Computed values

Zn2MoO4(TeO3) (P2_1) / r²SCAN / E_f: -1.69 eV/atom
sillenite bismuth silicon oxide / r²SCAN0 / E_f: -1.38 eV/atom
FeB-type manganese monoboride / r²SCANh / net magnetic moment μ: 1.14 μB per atom [experiment: saturation moment per atom = 0.93 μB (VSM)]
L12 TiRh3 / PBEsol / a-axis length: 3.800 Å [experiment: a = 3.823 Å (L1_2)]
YAB (YAB) (R32) / r²SCAN / calculated E_gap: 6.11 eV [experiment: optical gap = 7.5 eV (ultraviolet transmission cutoff)]
cesium antimony bromide (P-3m1), on the r2SCAN+rVV10 structure / mBJ / calculated E_gap: 2.33 eV [experiment: optical gap = 2.3 eV (trigonal)]
blue gold (AuIn2) / BLYP / rigidity modulus μ of the isotropic aggregate: 11.7 GPa / isotropic Young's modulus: 31.3 GPa / Poisson's ratio of a randomly oriented polycrystal: 0.340 / elastic constant C11: 48.3 GPa / elastic constant C12: 24.8 GPa / elastic constant C13: 24.8 GPa
thiospinel CuRh2S4 / revPBE+D3 / E_f: -0.48 eV/atom
BaNd2CuO5 (P4/mbm) / r²SCAN+D3 / a-axis length: 6.696 Å / lattice constant c: 5.805 Å [experiment: a = 6.695, c = 5.819 Å (diffraction)]
HgCdSBr (Cmmm) / PBE / E_f: -0.28 eV/atom
chromium(III) sulfate (R-3) / revPBE / E_f: -1.33 eV/atom [experiment: formation enthalpy = -695.7 kcal/mol (298 K)]
Bi2I4O13 (P2_12_12_1), on the r2SCAN structure / HSE06 / calculated E_gap: 4.46 eV
LaAu (Pnma) / revPBE / E_f: -0.83 eV/atom
K4Nb2S11 (Pca2_1), on the r2SCAN+rVV10 structure / PBE0 / calculated E_gap: 3.01 eV
α-GeSe (Pnma) / vdW-DF3-opt2 / E_f: -0.25 eV/atom [experiment: formation enthalpy = -50.3 kJ/mol (298.15 K, fluorine combustion calorimetry)]
orthorhombic BaI2 (Pnma) / PBE+D3 / a-axis length: 8.812 Å / b lattice parameter: 5.273 Å / lattice constant c: 10.637 Å [experiment: a = 8.922, b = 5.304, c = 10.695 Å (quoted from Brackett et al., on the paper's own axes)]